Computed values

## MgZn3O4 (space group Pm)
SCAN results
theoretical largest eigenvalue gap in the neighborhood of the Fermi level: 1.720 eV
theoretical highest occupied to lowest unoccupied eigenvalue gap: 1.720 eV
experimental value: Mg0.25Zn0.75O (alloy, wurtzite, P63mc): band gap 3.8 eV (film, 300 K, optical absorption)

## GeSiO4 (space group Cmmm)
PBE+D3(BJ) results
theoretical largest eigenvalue gap in the neighborhood of the Fermi level: 3.202 eV
theoretical highest occupied to lowest unoccupied eigenvalue gap: 3.202 eV

## magnesium cadmium zinc oxide (MgCdZn4O6) (space group P2/m)
PBE0@PBE results
theoretical largest eigenvalue gap in the neighborhood of the Fermi level: 3.069 eV
theoretical highest occupied to lowest unoccupied eigenvalue gap: 3.069 eV

## rutile HfO2, fluorine at the oxygen position, 25% F doping
GGA-PBE results
theoretical largest eigenvalue gap in the neighborhood of the Fermi level: 3.273 eV
theoretical highest occupied to lowest unoccupied eigenvalue gap: 0.000 eV
experimental value: HfO2 (phase not stated): band gap 6.0 eV (gate dielectric)

## WMo3S2Se6 (space group Cm)
r2SCAN+rVV10 results
theoretical largest eigenvalue gap in the neighborhood of the Fermi level: 0.823 eV
theoretical highest occupied to lowest unoccupied eigenvalue gap: 0.823 eV

## MgZnO2 (space group P3m1), neutral Zn vacancy, 36-atom cell
GGA-PBE results
theoretical largest eigenvalue gap in the neighborhood of the Fermi level: 1.926 eV
theoretical highest occupied to lowest unoccupied eigenvalue gap: 0.000 eV
experimental value: Mg0.5Zn0.5O (alloy): band gap 4.5 eV (film)

## zinc-blende BP (space group F-43m), zinc at the boron position, on 1 of 27 sublattice sites
HSE results
theoretical largest eigenvalue gap in the neighborhood of the Fermi level: 1.475 eV
theoretical highest occupied to lowest unoccupied eigenvalue gap: 0.000 eV
experimental value: undoped BP (F-43m): band gap 2.0 eV (300 K)

## PbSi4C5 (space group R3m), neutral Pb-on-Si antisite (site 4 of 4), 30-atom cell
PBE+D3(BJ) results
theoretical largest eigenvalue gap in the neighborhood of the Fermi level: 0.315 eV
theoretical highest occupied to lowest unoccupied eigenvalue gap: 0.315 eV

## MgHfSi2O7 (space group C2), gold at the magnesium position, on 1 of 4 sublattice sites
HSE results
theoretical largest eigenvalue gap in the neighborhood of the Fermi level: 2.541 eV
theoretical highest occupied to lowest unoccupied eigenvalue gap: 2.459 eV
net magnetic moment of the simulation cell (spin only): 1 μ_B
maximum site-projected spin moment: 0.561 μ_B

## Mo4S3Se4Te (space group Pm)
HSE06@PBE results
theoretical largest eigenvalue gap in the neighborhood of the Fermi level: 1.016 eV
theoretical highest occupied to lowest unoccupied eigenvalue gap: 1.016 eV

## Ge2N2O (space group Cm), neutral missing oxygen atom, 30 atoms per supercell
GGA-PBEsol results
theoretical largest eigenvalue gap in the neighborhood of the Fermi level: 2.708 eV
theoretical highest occupied to lowest unoccupied eigenvalue gap: 2.708 eV

## yttrium scandium indium nitride (YSc5In2N8) (space group R3m), sulfur at the nitrogen position (site 7 of 8), on 1 of 24 sublattice sites
GGA-PBE results
theoretical largest eigenvalue gap in the neighborhood of the Fermi level: 0.681 eV
theoretical highest occupied to lowest unoccupied eigenvalue gap: 0.000 eV

## Zn2SSe (space group P3m1), chlorine at the sulfur position, (0001)-oriented, in-plane biaxial strain of +1%, 1 of 9 sites doped
GGA-PBE results
theoretical largest eigenvalue gap in the neighborhood of the Fermi level: 1.310 eV
theoretical highest occupied to lowest unoccupied eigenvalue gap: 0.000 eV

## lanthanum yttrium oxide (La3YO6) (space group P3m1), neutral missing oxygen atom (site 5 of 6), 40 atoms per supercell
HSE06@PBE results
theoretical largest eigenvalue gap in the neighborhood of the Fermi level: 3.909 eV
theoretical highest occupied to lowest unoccupied eigenvalue gap: 1.657 eV

## AlS (space group P63mc)
r2SCAN+D3(BJ) results
theoretical largest eigenvalue gap in the neighborhood of the Fermi level: 1.753 eV
theoretical highest occupied to lowest unoccupied eigenvalue gap: 1.753 eV

## B6As (space group R-3m), Te substituting for As, 1 in 4
GGA-PBE results
theoretical largest eigenvalue gap in the neighborhood of the Fermi level: 2.160 eV
theoretical highest occupied to lowest unoccupied eigenvalue gap: 0.000 eV
experimental value: undoped B6As (R-3m): band gap 3.47 eV

## Hf3N2O3 (space group Cmcm), niobium at the hafnium position (next to 2 N and 4 O), on 1 of 12 sublattice sites
HSE03 results
theoretical largest eigenvalue gap in the neighborhood of the Fermi level: 2.432 eV
theoretical highest occupied to lowest unoccupied eigenvalue gap: 1.254 eV
net magnetic moment of the simulation cell (spin only): 1 μ_B
maximum site-projected spin moment: 0.459 μ_B

## GeSi5N8 (space group I-4), cerium at the silicon position (site 1 of 2), on 1 of 10 sublattice sites
HSE results
theoretical largest eigenvalue gap in the neighborhood of the Fermi level: 2.591 eV
theoretical highest occupied to lowest unoccupied eigenvalue gap: 2.591 eV

## NASICON-type RbSn2P3O12
HSE06@PBE results
theoretical largest eigenvalue gap in the neighborhood of the Fermi level: 5.587 eV
theoretical highest occupied to lowest unoccupied eigenvalue gap: 5.587 eV

## Mo4Te3S5 (space group P1), neutral tellurium on the sulfur site (site 5 of 5), 24 atoms per supercell
r2SCAN+rVV10 results
theoretical largest eigenvalue gap in the neighborhood of the Fermi level: 0.801 eV
theoretical highest occupied to lowest unoccupied eigenvalue gap: 0.801 eV

## periclase (MgO), neutral missing oxygen atom, 32 atoms per supercell
SCAN results
theoretical largest eigenvalue gap in the neighborhood of the Fermi level: 3.700 eV
theoretical highest occupied to lowest unoccupied eigenvalue gap: 3.700 eV
experimental value: undoped MgO (Fm-3m): band gap 8.0 eV (probably optical gap)

## magnesium cadmium aluminum oxide (MgCdAl4O8) (space group F-43m), neutral lithium in an interstitial position, 28 atoms per supercell
GGA-PBE results
theoretical largest eigenvalue gap in the neighborhood of the Fermi level: 3.341 eV
theoretical highest occupied to lowest unoccupied eigenvalue gap: 0.000 eV

## indium gallium phosphide (In2Ga3P5) (space group Cm)
PBE0 results
theoretical largest eigenvalue gap in the neighborhood of the Fermi level: 2.498 eV
theoretical highest occupied to lowest unoccupied eigenvalue gap: 2.498 eV
experimental value: Ga0.6In0.4P (alloy, F-43m): band gap 1.85 eV (approximate, 30-35 nm film made by In ion implantation into GaP(111) and annealing)

## InAlPAs (space group P3m1)
HSE results
theoretical largest eigenvalue gap in the neighborhood of the Fermi level: 1.581 eV
theoretical highest occupied to lowest unoccupied eigenvalue gap: 1.581 eV

## Cd4SSe3 (space group R3m)
GGA-PBEsol results
theoretical largest eigenvalue gap in the neighborhood of the Fermi level: 0.511 eV
theoretical highest occupied to lowest unoccupied eigenvalue gap: 0.511 eV

## InGaAlN3 (space group Cm)
HSE results
theoretical largest eigenvalue gap in the neighborhood of the Fermi level: 2.060 eV
theoretical highest occupied to lowest unoccupied eigenvalue gap: 2.060 eV

## Mo2SeTe3 (space group Pmm2)
rVV10 results
theoretical largest eigenvalue gap in the neighborhood of the Fermi level: 0.599 eV
theoretical highest occupied to lowest unoccupied eigenvalue gap: 0.599 eV

## Cd3ZnSe2Te2 (space group P3m1), neutral cadmium on the selenium site (next to 1 Cd and 3 Zn), 32 atoms per supercell
r2SCAN+D4 results
theoretical largest eigenvalue gap in the neighborhood of the Fermi level: 0.303 eV
theoretical highest occupied to lowest unoccupied eigenvalue gap: 0.022 eV

## Cd3Se2Te (space group Cmc21), antimony at the selenium position, on 1 of 12 sublattice sites
PBE0 results
remark: doubtful
theoretical largest eigenvalue gap in the neighborhood of the Fermi level: 1.044 eV

## indium gallium aluminum oxide (InGa2AlO6) (space group R3), neutral aluminum on the indium site, 40 atoms per supercell
HSE06@PBE results
theoretical largest eigenvalue gap in the neighborhood of the Fermi level: 4.323 eV
theoretical highest occupied to lowest unoccupied eigenvalue gap: 4.323 eV

## monoclinic LiBO2
r²SCAN results
theoretical largest eigenvalue gap in the neighborhood of the Fermi level: 6.248 eV
theoretical highest occupied to lowest unoccupied eigenvalue gap: 6.248 eV
experimental value: optical gap 7.56 eV (vacuum-UV transmission cutoff)

## Cd2SSe (space group R3m), neutral missing cadmium atom (next to 1 S and 3 Se), 28 atoms per supercell
GGA-PBEsol results
theoretical largest eigenvalue gap in the neighborhood of the Fermi level: 0.769 eV
theoretical highest occupied to lowest unoccupied eigenvalue gap: 0.000 eV